CaCu$_{2}$Si (#62), (110)-oriented surface | DFT-r2SCAN (remark: on (110), O next to Ca and Cu, H to Cu) | E$_{ads}$(dissociated H$_{2}$O, adjacent fragments, r2SCAN) -1.98 eV
lanarkite-type dilead molybdate | G0W0 with spin-orbit coupling | calculated band gap 4.35 eV; vs measured: band gap = 4.25 eV (single crystal, optical absorption edge)
Mg$_{7}$Sc$_{16}$VO$_{32}$ (#215) | r²SCAN0 (remark: the magnetic order is undecided) | site magnetic moment (max.) 2.24 μ_B | J$_{s}$ 0.05 T
indium niobate (InNbO$_{4}$) (#13), neutral missing In atom | r²SCAN+rVV10 | M$_{tot}$(with vacancy) − M$_{tot}$(pristine) 1 μ_B